Calculated properties

- InAlPSb in Pmm2: DFT (r2SCAN) lattice parameter a 4.212 Å, unit-cell parameter b 4.285 Å, lattice constant c 6.040 Å, crystal density 4.486 g/cm3, avg. NN distance r$_{NN}$ 2.530 Å, smallest first-neighbour distance of indium 2.594 Å
- Nb-W compound NbW$_{3}$ in Cmmm, +1.5% biaxial strain parallel to (001): DFT (PBEsol) lattice parameter a 3.222 Å, unit-cell parameter b 4.556 Å, lattice constant c 8.898 Å, crystal density 16.39 g/cm3, avg. NN distance r$_{NN}$ 2.728 Å, smallest first-neighbour distance of niobium 2.785 Å
- CuZn2Te3 in P3m1, at 2 GPa: DFT (PBE) lattice parameter a 4.235 Å, lattice constant c 10.40 Å, crystal density 5.934 g/cm3, avg. NN distance r$_{NN}$ 2.586 Å
- zinc tin trioxide in C2/m, under uniaxial strain of +2.4% in the [010] direction: DFT (PBEsol) lattice parameter a 12.70 Å, unit-cell parameter b 3.312 Å, lattice constant c 6.046 Å, crystal density 6.257 g/cm3, avg. NN distance r$_{NN}$ 1.961 Å, smallest first-neighbour distance of oxygen 1.919 Å
- barium titanium lead oxide (Ba$_{2}$TiPbO$_{6}$) in P4/mmm: DFT (PBE) lattice parameter a 4.195 Å, lattice constant c 8.344 Å, crystal density 7.077 g/cm3, avg. NN distance r$_{NN}$ 2.204 Å, smallest first-neighbour distance of lead 2.097 Å, d$_{max}$ from Pb to its first coordination shell 2.240 Å
- zirconium titanium platinum silicide (Zr$_{2}$TiPtSi$_{4}$) in Pm, -1% biaxial strain parallel to (001): DFT (r2SCAN) lattice parameter a 4.986 Å, unit-cell parameter b 3.679 Å, lattice constant c 7.267 Å, crystal density 6.699 g/cm3, avg. NN distance r$_{NN}$ 2.482 Å, smallest first-neighbour distance of titanium 2.654 Å
- SnSSe in P2/m, under uniaxial strain of +2% in the [001] direction: PBE+D3(BJ) lattice parameter a 5.872 Å, unit-cell parameter b 3.744 Å, lattice constant c 6.620 Å, crystal density 5.243 g/cm3, avg. NN distance r$_{NN}$ 2.645 Å, smallest first-neighbour distance of sulfur 2.608 Å
- V2Sb2Ga2O9 in Pbam: PBE+U lattice parameter a 8.290 Å, unit-cell parameter b 8.324 Å, lattice constant c 6.009 Å
- tetragonal PrCo₉Ge₂ in I4₁/amd: DFT (PBE) lattice parameter a 9.855 Å, lattice constant c 6.417 Å
- NaSbTe$_{2}$ in R-3m: DFT (PBEsol) lattice parameter a 4.357 Å, lattice constant c 22.53 Å, crystal density 5.378 g/cm3, avg. NN distance r$_{NN}$ 3.100 Å, smallest first-neighbour distance of antimony 3.059 Å, d$_{max}$ from Sb to its first coordination shell 3.059 Å [expt.: NaSbTe2 (cubic, Fm-3m): density = 5.24 g/cm³ (calculated from lattice parameters; quenched, metastable)]
- tetragonal NbZrHfVO₈ in #82: DFT (r2SCAN) lattice parameter a 4.998 Å, lattice constant c 10.37 Å, crystal density 6.943 g/cm3, avg. NN distance r$_{NN}$ 1.953 Å, smallest first-neighbour distance of oxygen 1.889 Å, d$_{max}$ from O to its first coordination shell 2.274 Å
- manganese gallium nitride in Pm-3m, spin-paired calculation: DFT (PBEsol) lattice parameter a 3.714 Å, crystal density 8.057 g/cm3, avg. NN distance r$_{NN}$ 2.011 Å [expt.: Mn3GaN (perovskite, Pm-3m): a = 3.898 Å]
- ordered NiGe$_{0.5}$Si$_{0.5}$ in Pmc2$_{1}$: DFT (PBEsol) lattice parameter a 3.424 Å, unit-cell parameter b 5.623 Å, lattice constant c 5.176 Å, crystal density 7.269 g/cm3, avg. NN distance r$_{NN}$ 2.290 Å, smallest first-neighbour distance of nickel 2.265 Å
- hafnium indium carbide MAX phase in P6$_{3}$/mmc, under uniaxial strain of -1.2% in the [1-100] direction: DFT (PBE) lattice parameter a 3.299 Å, lattice constant c 14.93 Å, crystal density 11.34 g/cm3, avg. NN distance r$_{NN}$ 2.483 Å, smallest first-neighbour distance of hafnium 2.260 Å, d$_{max}$ from Hf to its first coordination shell 2.275 Å [expt.: unstrained Hf2InC (P63/mmc): a = 3.309, c = 14.723 Å (powder), density = 11.57 g/cm³ (theoretical density from lattice parameters)]
- Ga2TeSe in P-6m2, +1.2% biaxial strain in the (0001) plane: PBE+D3(BJ) lattice parameter a 3.985 Å, lattice constant c 16.04 Å, crystal density 5.210 g/cm3, avg. NN distance r$_{NN}$ 2.520 Å, smallest first-neighbour distance of tellurium 2.650 Å, d$_{max}$ from Te to its first coordination shell 2.650 Å
- ScAlN2 in R-3m, +2% biaxial strain in the (0001) plane: DFT-LDA lattice parameter a 3.062 Å, lattice constant c 29.14 Å, crystal density 4.210 g/cm3, avg. NN distance r$_{NN}$ 2.130 Å, smallest first-neighbour distance of nitrogen 2.087 Å, d$_{max}$ from N to its first coordination shell 2.194 Å
- hawleyite (cadmium monosulfide): DFT (PBEsol) lattice parameter a 5.826 Å, crystal density 4.853 g/cm3, avg. NN distance r$_{NN}$ 2.523 Å [expt.: a = 5.832 Å (cubic, 300 K), density = 4.82 g/cm³ (cubic)]
- GaAlNAs in P3m1, under uniaxial strain of +4.5% in the [1-100] direction: DFT (PBEsol) lattice parameter a 3.667 Å, lattice constant c 5.959 Å, crystal density 4.603 g/cm3, avg. NN distance r$_{NN}$ 2.048 Å, smallest first-neighbour distance of arsenic 2.354 Å, d$_{max}$ from As to its first coordination shell 2.442 Å
- Ca-Lu-Ni-In compound CaLu$_{2}$Ni$_{2}$In$_{7}$ in R-3m: DFT (PBE) lattice parameter a 5.983 Å, lattice constant c 26.68 Å
- InGaSe2, sheet: DFT (PBE) lattice parameter a 3.939 Å, avg. NN distance r$_{NN}$ 2.592 Å, thickness t measured between outermost atomic centres 5.125 Å, smallest first-neighbour distance of gallium 2.541 Å, d$_{max}$ from Ga to its first coordination shell 2.644 Å
- ordered Sn$_{0.5}$Ge$_{0.25}$Si$_{0.25}$O$_{2}$ in Pm: DFT (PBEsol) lattice parameter a 4.503 Å, unit-cell parameter b 3.015 Å, lattice constant c 9.169 Å, crystal density 6.218 g/cm3, avg. NN distance r$_{NN}$ 1.901 Å, conventional unit-cell parameter β 90.46 deg
- In2PCl in P-6m2: rev-vdW-DF2 lattice parameter a 4.189 Å, lattice constant c 17.94 Å, crystal density 3.607 g/cm3, avg. NN distance r$_{NN}$ 2.667 Å
- Ti-V-Fe compound TiVFe$_{2}$ in P4/mmm, -1% biaxial strain parallel to (001): DFT (PBEsol) lattice parameter a 2.836 Å, lattice constant c 5.852 Å, crystal density 7.425 g/cm3, avg. NN distance r$_{NN}$ 2.464 Å, smallest first-neighbour distance of iron 2.446 Å, d$_{max}$ from Fe to its first coordination shell 3.053 Å
- indium gallium aluminum nitride (InGaAlN$_{3}$) in Cm, under uniaxial strain of -2.4% in the [100] direction: DFT (PBE) lattice parameter a 11.94 Å, unit-cell parameter b 3.306 Å, lattice constant c 7.861 Å, crystal density 5.608 g/cm3, avg. NN distance r$_{NN}$ 1.954 Å, smallest first-neighbour distance of aluminum 1.884 Å
- cubic yttrium sesquioxide, under an applied pressure of 4 GPa: DFT (PBEsol) lattice parameter a 10.45 Å, crystal density 5.253 g/cm3, avg. NN distance r$_{NN}$ 2.218 Å, smallest first-neighbour distance of yttrium 2.215 Å, d$_{max}$ from Y to its first coordination shell 2.306 Å, volume change -2.503 % [expt.: Y2O3 (Ia-3) at ambient pressure: density = 5.01 g/cm³ (theoretical density); Y2O3 (bixbyite, Ia-3) at ambient pressure: a = 10.607 Å]
- zirconium vanadium sulfide (ZrVS$_{4}$) in P-6m2, +1% biaxial strain parallel to (0001): PBE+D3(BJ) lattice parameter a 3.390 Å, lattice constant c 11.64 Å, crystal density 3.874 g/cm3, avg. NN distance r$_{NN}$ 2.476 Å, smallest first-neighbour distance of zirconium 2.535 Å, d$_{max}$ from Zr to its first coordination shell 2.535 Å
- Cd$_{3}$Zn$_{3}$S$_{5}$Se in P3m1: DFT (r2SCAN) lattice parameter a 4.003 Å, lattice constant c 19.85 Å, crystal density 4.657 g/cm3, avg. NN distance r$_{NN}$ 2.428 Å
- BiTaO4 in I41/amd, -3% uniaxial strain along [001]: DFT (PBEsol) lattice parameter a 7.527 Å, lattice constant c 6.560 Å, crystal density 8.111 g/cm3, avg. NN distance r$_{NN}$ 1.939 Å, smallest first-neighbour distance of oxygen 1.850 Å, d$_{max}$ from O to its first coordination shell 1.850 Å [expt.: unstrained BiTaO4 (phase not stated): density = 9.149 g/cm³ (from XRD lattice parameters)]
- CsCaH3 in Pm-3m, +1% biaxial strain in the (111) plane: DFT-LDA lattice parameter a 4.491 Å, crystal density 3.227 g/cm3, avg. NN distance r$_{NN}$ 2.428 Å, smallest first-neighbour distance of hydrogen 2.246 Å, d$_{max}$ from H to its first coordination shell 2.246 Å, relative change in the (111) interplanar spacing -0.496 % [expt.: unstrained CsCaH3 (Pm-3m): a = 4.617 Å (powder diffraction)]
- barium strontium tungsten oxide (Ba$_{2}$SrWO$_{6}$) in R-3, under uniaxial strain of -0.5% in the [0001] direction: DFT (r2SCAN) lattice parameter a 6.147 Å, lattice constant c 14.56 Å, crystal density 6.713 g/cm3, avg. NN distance r$_{NN}$ 2.138 Å, smallest first-neighbour distance of barium 2.700 Å, d$_{max}$ from Ba to its first coordination shell 3.134 Å
- L12 Ni$_{3}$Pt in Pm-3m: DFT (PBE) lattice parameter a 3.654 Å, crystal density 12.63 g/cm3, avg. NN distance r$_{NN}$ 2.584 Å, smallest first-neighbour distance of nickel 2.584 Å, d$_{max}$ from Ni to its first coordination shell 2.584 Å [expt.: a = 3.67 Å (cP4)]
- ordered Ga$_{0.6}$Al$_{0.4}$N in R3m, -0.75% biaxial strain parallel to (0001): DFT (r2SCAN) lattice parameter a 3.124 Å, lattice constant c 38.68 Å, crystal density 5.077 g/cm3, avg. NN distance r$_{NN}$ 1.909 Å, smallest first-neighbour distance of gallium 1.926 Å, d$_{max}$ from Ga to its first coordination shell 1.960 Å